Calculations on the (010) facet of PbSO3 (space group P21/m) (slab thickness = 8.0 Å) with HSE06@PBE yield a calculated smallest direct gap of 3.756 eV.

Calculations on sulfur-site phosphorus (next to 1 Cd and 3 Mg) in ordered Mg0.5Cd0.5S (space group P3m1) (1-in-18 replacement) with r2SCAN meta-GGA yield a net spin moment of the cell of 0.998 μB and a largest spin moment on one atom of 0.286 μB.

Calculations on a 2D sheet of alpha-SnSe (3L) with RPBE+SOC yield a calculated band gap of 0.78 eV. As measured, SnSe (alpha phase, Pnma) has a band gap of 1.4 eV (few layers, film, 6 layers, 4.2 K, scanning tunneling spectroscopy).

With DFT (PBEsol), we obtain for the (100) facet of Cu3Ti-type Cu3Sn (slab thickness = 6.4 Å) a mean distance to the nearest neighbour of 2.603 Å, a distance between the film's outermost nuclei of 4.735 Å and a shortest distance between two atoms of 2.524 Å.

Calculations on a neutral aluminum vacancy (site 2 of 3) in ScAl3O6 (space group R3) (relative to the pure elements, supercell of 40 atoms) with MACE-MPA-0 (machine-learned potential) yield a formation energy of 10.98 eV.

Calculations on a neutral iodine vacancy (next to 3 Mg) in a sheet of CaMg2I6 (27-atom supercell) with DFT (PBE) (remark: doubtful: a missing or small moment may come from starting with too little spin, or none) yield a net spin moment of the cell of 0.000 μB and a largest spin moment on one atom of 0.000 μB.

Calculations on neutral interstitial oxygen in CuAu-ordered GaP0.5As0.5 (relative to the pure elements, supercell of 32 atoms) with DFT (PBEsol) (remark: doubtful: it includes the strain energy of another functional's geometry) yield a formation energy of -1.06 eV.

With TPSS, we obtain for MgZn2O3 (space group P3m1) a calculated widest gap near the Fermi level of 1.208 eV and a calculated gap between filled and empty levels of 1.208 eV. When MgZn2O3 (alloy, P63mc) is measured, the band gap is 3.99 eV (film, optical transmission).

Calculations on a 2D sheet of ordered Hf0.5Zr0.5S2 (space group C2/m) (1 monolayer) with HSE06@PBE yield a calculated smallest direct gap of 2.231 eV.

Calculations on Zn substituting for Ga in Ga2AlAs3 (space group Imm2) (1 in 10) with DFT (PBEsol) yield a substitution energy of 0.79 eV.

With SevenNet-0 (machine-learned potential), we obtain for a neutral cadmium vacancy (site 3 of 3) in PbCdTe2 (space group P1) (relative to the pure elements, supercell of 24 atoms) a formation energy of 0.71 eV.

Calculations on Ta3As2P (space group Imm2) with MACE-MPA-0 (machine-learned potential) yield a formation energy of -0.62 eV/atom.

Calculations on the (110) facet of theta-Al2O3 (slab thickness = 8.6 Å) with PBE0@PBE yield an electron affinity of 2.53 eV. In experiments on Al2O3 (phase not stated), the electron affinity is 1.92 eV.

Calculations on the (100) facet of ZrTaIr2Si2 (space group Pmn21) (slab thickness = 7.7 Å) with PET-OMat-S (machine-learned potential) yield a surface energy of 2.47 J/m2.

With PBE+D3(BJ), we obtain for a 2D sheet of Sc2Bi2As3I3 (space group C2/m) (2L) a density of states within about 0.2 eV of the Fermi level of 0.161 states/eV per atom.

Calculations on PbSnBr4 (space group C2/m) with rev-vdW-DF2 yield a lowest optical phonon at the zone centre (negative if imaginary) of 25.77 cm⁻¹.